Calculated properties

ferroelectric orthorhombic hafnium oxide, Hf-site Cu, 1 in 8 by DFT (PBEsol) => computed widest gap near the Fermi level 3.627 eV, computed gap between filled and empty levels 0.275 eV; vs measured: undoped HfO2 (phase not stated): band gap 5.8 eV (approximate value)
HgZnSeTe [P3m1], (11-20) surface, 6.4 Å film by r2SCAN meta-GGA => surface energy 0.12 J/m2
BiAs [R3m], (11-20) surface, 4.2 Å film by DFT (PBEsol) (remark: doubtful: this method may have relaxed the cell to another structure than the given one) => surface energy 0.36 J/m2
orthorhombic Ti2HfCN2 [Imm2] by PET-MAD-S 1.6 (machine-learned potential) (remark: without LO-TO splitting) => highest zone-center phonon frequency 640 cm-1
monoclinic Ga2Al2AsSb3 [Pm] by PET-MAD-S 1.6+D3(BJ) (machine-learned potential) => shear modulus (Hill average) 31.90 GPa, Young's modulus (Hill average) 80.61 GPa, Poisson's ratio (Hill average) 0.263, Vickers hardness (empirical estimate) 4.817 GPa
gamma-gallium selenide, two-dimensional (2D) nanosheet, 1 layer by HSE06@PBE => ionization energy 6.24 eV; vs measured: GaSe (phase not stated): ionisation energy 5.4 eV
B1 zirconium carbide(001), 14.1 Å film by DFT (PBE) => mean distance to the nearest neighbour 2.307 Å, distance between the film's outermost nuclei 11.76 Å, shortest distance between two atoms 2.244 Å
VCr3C4 [Pmmm] by DFT (PBE) => lattice constant a 2.906 Å, lattice constant b 4.115 Å, lattice constant c 5.794 Å
monoclinic In3Al2GaN6 [Cm] by PBE0@PBE => computed band gap 2.35 eV
indium phosphide(110), 8.3 Å film by PW91 (remark: doubtful: it includes the strain energy of another functional's geometry) => surface energy 0.58 J/m2; vs measured: surface energy 0.86 J/m² (single crystal, (110) face, indentation bend fracture)
orthorhombic PdNi3 [Pmmm] by WC => net magnetic moment 0.57 μB/atom; vs measured: Ni0.75Pd0.25 (alloy, Fm-3m): saturation moment per atom 0.59 μB
Si2N2O [Cmc21], (110) surface, 14.2 Å film by PBE+D3(BJ) (remark: doubtful: it includes the strain energy of another functional's geometry) => surface energy 2.04 J/m2
rhombohedral HfTaC2(11-20) [R-3m], 9.7 Å film by DFT (PBE) => density of states within about 0.2 eV of the Fermi level 0.381 states/eV per atom
tetragonal NiZrP2(100) [P4/nmm], 3.6 Å film by DFT (PBE) => mean distance to the nearest neighbour 2.298 Å, distance between the film's outermost nuclei 2.289 Å, shortest distance between two atoms 2.134 Å
monoclinic Au3Ag [C2/m], neutral H interstitial, 36-atom cell, Au-rich by SevenNet-0 (machine-learned potential) => formation energy 0.68 eV
antiperovskite Ti3InC [Pm-3m], Ta substituting for Ti, 8.33% Ta by DFT (PBEsol) => lattice constant a 4.208 Å, mean distance from the doped site to its 2 nearest neighbours 2.155 Å, change in volume per atom 0.602 %
ilmenite-type lithium metaarsenate, O-site F, 1 in 24 by HSE06@PBE => computed widest gap near the Fermi level 2.926 eV, computed gap between filled and empty levels 1.481 eV, net spin moment of the cell 1 μB, largest spin moment on one atom 0.244 μB
rock-salt lanthanum monotelluride(110) [Fm-3m], 13.6 Å film by DFT (PBEsol) => work function 2.83 eV
trigonal copper iron selenide [P3m1] by DFT (PBEsol) => net magnetic moment 0.93 μB/atom
t-tellurium by DFT (PBE) => volume 34.6 Å³/atom; vs measured: volume 34.00 Å³/atom (diffraction)
Zr2CSi [Pmc21] by r2SCAN meta-GGA => density of states within about 0.4 eV of the Fermi level 0.271 states/eV per atom
orthorhombic lead(II) oxide [Pmn21], two-dimensional (2D) nanosheet, 1 layer by vdW-DF2 => ionization energy 4.61 eV
orthorhombic ordered Sn0.5Si0.5O2 [C2221], O-site P (site 1 of 2), 6.25% P by DFT (PBE) => net spin moment of the cell 1 μB, largest spin moment on one atom 0.929 μB
Mg4TiSiO8 [P3m1], F substituting for O (site 1 of 4), 12.5% F by HSEsol => computed widest gap near the Fermi level 4.673 eV, computed gap between filled and empty levels 0.611 eV, net spin moment of the cell 1 μB, largest spin moment on one atom 0.873 μB